Calculated properties

TiTaWAl5 in P4/mmm | PET-OMAD-S (machine-learned potential) | Voigt–Reuss–Hill shear modulus 70.42 GPa | aggregate Young's modulus Y (VRH) 179.2 GPa | elastic stiffness constant C11 191.3 GPa | elastic stiffness constant C12 134.9 GPa | elastic stiffness constant C13 84.06 GPa | elastic stiffness constant C33 196.4 GPa
tetragonal SnPbTe2 in P4/mmm, tetragonal | PET-OMAD-S (machine-learned potential) | Voigt–Reuss–Hill shear modulus 21.03 GPa | aggregate Young's modulus Y (VRH) 54.22 GPa | Γ-point frequency of the computational cell's topmost phonon branch 83.18 1/cm | enthalpy of mixing ΔH_mix from the Fm-3m end members PbTe and SnTe 4.980 meV atom⁻¹ | Voigt-Reuss-Hill Poisson ratio ν_VRH 0.289 | v_L (polycrystal) 3.082 km s⁻¹
Na2MgZnAs2 in P-4m2 | GGA-PBEsol | Voigt–Reuss–Hill shear modulus 23.36 GPa | aggregate Young's modulus Y (VRH) 58.45 GPa | Γ-point frequency of the computational cell's topmost phonon branch 306.2 1/cm | enthalpy of mixing ΔH_mix from the P4/nmm end members NaMgAs and NaZnAs -8.689 meV atom⁻¹ | Voigt-Reuss-Hill Poisson ratio ν_VRH 0.251 | v_L (polycrystal) 4.337 km s⁻¹
alpha-dilithium oxide | PET-OMAD-S (machine-learned potential) | Voigt–Reuss–Hill shear modulus 69.39 GPa | aggregate Young's modulus Y (VRH) 160.8 GPa | elastic stiffness constant C11 203.7 GPa | elastic stiffness constant C12 15.98 GPa | elastic stiffness constant C44 56.59 GPa | Voigt-Reuss-Hill Poisson ratio ν_VRH 0.159; vs expt.: Young's modulus 140 GPa (ceramic), C11 216 GPa, C12 21.5 GPa (300 K, inelastic neutron scattering), C44 59 GPa (300 K, inelastic neutron scattering)
cubic Ga4NAs3 in P-43m, cubic | PET-OMAD-S (machine-learned potential) | Voigt–Reuss–Hill shear modulus 45.51 GPa | aggregate Young's modulus Y (VRH) 115.2 GPa | elastic stiffness constant C11 124.5 GPa | elastic stiffness constant C12 60.70 GPa | elastic stiffness constant C44 57.76 GPa | Voigt-Reuss-Hill Poisson ratio ν_VRH 0.266
LiGa2 in Fm-3m | PET-MAD-S 1.6 (machine-learned potential) | Voigt–Reuss–Hill shear modulus 9.64 GPa | aggregate Young's modulus Y (VRH) 26.78 GPa | elastic stiffness constant C11 49.56 GPa | elastic stiffness constant C12 35.40 GPa | elastic stiffness constant C44 11.85 GPa | Voigt-Reuss-Hill Poisson ratio ν_VRH 0.389
cubic BeWO4 (beryllium tungstate) in F-43m, cubic | GGA-PBEsol | Voigt–Reuss–Hill shear modulus 28.18 GPa | aggregate Young's modulus Y (VRH) 76.27 GPa | Voigt-Reuss-Hill Poisson ratio ν_VRH 0.353 | v_L (polycrystal) 5.917 km s⁻¹ | aggregate shear-wave velocity V_S 2.819 km s⁻¹
NaNGeO in R3m | MACE-MPA-0 (machine-learned potential) (remark: doubtful: the cell is unstable against strain in DFT) | Voigt–Reuss–Hill shear modulus 8.14 GPa | aggregate Young's modulus Y (VRH) 21.56 GPa | elastic stiffness constant C11 41.24 GPa | elastic stiffness constant C12 16.99 GPa | elastic stiffness constant C13 4.73 GPa | elastic stiffness constant C33 48.70 GPa
In4As3Sb in P3m1 | GGA-PBEsol | Voigt–Reuss–Hill shear modulus 22.86 GPa | aggregate Young's modulus Y (VRH) 59.69 GPa | elastic stiffness constant C11 82.72 GPa | elastic stiffness constant C12 39.47 GPa | elastic stiffness constant C13 28.98 GPa | elastic stiffness constant C33 100.0 GPa
tetragonal BaMg4 in I4/mmm, tetragonal | MACE-MPA-0 (machine-learned potential) | Voigt–Reuss–Hill shear modulus 6.85 GPa | aggregate Young's modulus Y (VRH) 18.70 GPa | elastic stiffness constant C11 24.52 GPa | elastic stiffness constant C12 22.68 GPa | elastic stiffness constant C13 20.38 GPa | elastic stiffness constant C33 31.30 GPa
rock salt calcium monoselenide in Fm-3m, cubic | GGA-PBEsol | Voigt–Reuss–Hill shear modulus 34.71 GPa | aggregate Young's modulus Y (VRH) 85.21 GPa | elastic stiffness constant C11 118.7 GPa | elastic stiffness constant C12 18.86 GPa | elastic stiffness constant C44 27.12 GPa | Voigt-Reuss-Hill Poisson ratio ν_VRH 0.228
trigonal Al2BSb3 in P3m1, trigonal | PET-OMAD-S (machine-learned potential) | Voigt–Reuss–Hill shear modulus 30.09 GPa | aggregate Young's modulus Y (VRH) 77.35 GPa | elastic stiffness constant C11 98.20 GPa | elastic stiffness constant C12 34.92 GPa | elastic stiffness constant C13 36.92 GPa | elastic stiffness constant C33 131.5 GPa
trigonal CaZn2As2 in P-3m1, trigonal | GGA-PBEsol | Voigt–Reuss–Hill shear modulus 36.14 GPa | aggregate Young's modulus Y (VRH) 91.30 GPa | elastic stiffness constant C11 133.4 GPa | elastic stiffness constant C12 38.94 GPa | elastic stiffness constant C13 31.39 GPa
ScAl2N3 in I-4m2 | DFT-LDA | Voigt–Reuss–Hill shear modulus 72.05 GPa | aggregate Young's modulus Y (VRH) 191.7 GPa | elastic stiffness constant C11 346.8 GPa | elastic stiffness constant C12 58.46 GPa | elastic stiffness constant C13 156.3 GPa
delafossite CuInO2 in R-3m | GGA-PBEsol | Voigt–Reuss–Hill shear modulus 37.21 GPa | aggregate Young's modulus Y (VRH) 102.4 GPa | elastic stiffness constant C11 180.9 GPa | elastic stiffness constant C12 79.59 GPa | elastic stiffness constant C13 110.9 GPa
LuBS3 in R-3c | PET-OMAD-S (machine-learned potential) | Voigt–Reuss–Hill shear modulus 22.62 GPa | aggregate Young's modulus Y (VRH) 60.61 GPa | elastic stiffness constant C11 106.5 GPa | elastic stiffness constant C12 54.97 GPa | elastic stiffness constant C13 48.39 GPa | elastic stiffness constant C33 69.32 GPa